Calculated properties

TaAlCo₃Cu [R3m, No. 160] | SOGGA | magnetization M 0.25 μB per atom
Ni₅Au₂Sb [I4/mmm, No. 139] | LDA | near-Fermi-level density of states (DOS, window half-width ≈ 0.2 eV) 0.701 states/eV per atom
Mg₂Ti₄CN [P-3m1, No. 164], -2% uniaxial strain along [0001] | HSE06 | near-Fermi-level density of states (DOS, window half-width ≈ 0.2 eV) 0.404 states/eV per atom
HfIr5Al4 [P4/mmm] | PET-OMat-S (machine-learned potential) | formation energy from the elements -0.97 eV atom⁻¹
ordered Ge₀.₇₅Si₀.₂₅ [C2/m, No. 12] | PBEsol | direction-averaged hole mass mh (harmonic mean) 0.086 mₑ
Y₂Ir₂Co [Immm, No. 71], at 15 GPa | SevenNet-l3i5 (machine-learned potential) | V/N 17.8 A^3/atom
Hf2ZrCo [Cmc21], -0.8% uniaxial strain along [100] | r²SCAN | cell parameter a 3.171 Å | b 10.74 Å | unit-cell parameter c 9.036 Å | crystallographic density Dx 10.94 g/cm3 | average distance from each atom to its closest neighbor 2.561 Å | minimum distance from Zr to its nearest neighbors 2.556 Å
AgSb₂BiSe₆, two-dimensional (2D) nanosheet | LDA | direction-averaged hole mass mh (harmonic mean) 0.160 mₑ
sulfur trioxide [P2₁/c, No. 14], +2.25% shear strain between [001] and [010] | r2SCAN+D3(BJ) | effective mass of electrons 0.79 mₑ
Mo₂V₂STe₇ [P3m1, No. 156], +1% uniaxial strain along [0001], other dimensions held | HSE06+D3(BJ) | maximum local spin moment 1.417 μB
CdAt₂ [R-3m, No. 166] | rVV10 | min. optical phonon freq. at Γ (imag. as negative) 15.06 1/cm
AlSnTe₃ [P-31m, No. 162] | r2SCAN+D3(BJ) | calculated band gap 0.79 eV
SrMg₂Ni [Cmcm, No. 63] | LDA (remark: doubtful: it includes the strain energy of another functional's geometry) | formation energy from the elements -0.09 eV atom⁻¹
KBa₂BiO₅ [Immm, No. 71], -1.5% biaxial strain in the (010) plane | PBEsol | calculated minimum vertical band gap 1.714 eV
Ta₃MoN₂ [P-3m1, No. 164], P-3m1 order with 25% unlike pairs | HSE06 | calculated band gap 0.00 eV
strontium hexaboride [Pm-3m, No. 221], -0.75% uniaxial strain along [110] | PBE0 | calculated band gap 1.05 eV; vs lab value: unstrained SrB6 (cubic hexaboride, Pm-3m): band gap = 1.15 eV (single crystal, ARPES)